First-principles data

SnZrS3 (Pnma) by HSE06 hybrid DFT → calculated min. direct gap 1.721 eV [lab value: band gap = 1.16 eV (powder, optical measurement)]
LaTl5S4 (lanthanum thallium sulfide) (C2/m), (1 0 0) surface plane, 16.6 Å thick film by GW (G₀W₀@PBEsol) → calculated min. direct gap 2.138 eV
Na4OI2 (I4/mmm), (100) surface, 4.6 Å film by HISS → calculated min. direct gap 3.956 eV
Ca2ZnO3 (Immm), (010) surface, 14.0 Å film by HSE06 hybrid DFT → calculated min. direct gap 3.988 eV
K2MgSnTe4 (potassium magnesium tin telluride) (I-42m), (1 0 0) surface plane, 4.3 Å thick film by PBEsol+D3(BJ) → calculated min. direct gap 1.671 eV
Cs2SrZn2S4 (cesium strontium zinc sulfide) (C2/m), (0 1 0) surface plane, 4.1 Å thick film by HISS → calculated min. direct gap 3.023 eV
SrO2 (Cmcm), (100) surface, 5.2 Å film by HSE12 → calculated min. direct gap 4.353 eV
ordered Sn0.6Ge0.4Se2 (C2/m), 2D sheet, layer count 1 by HSE12 → calculated min. direct gap 1.161 eV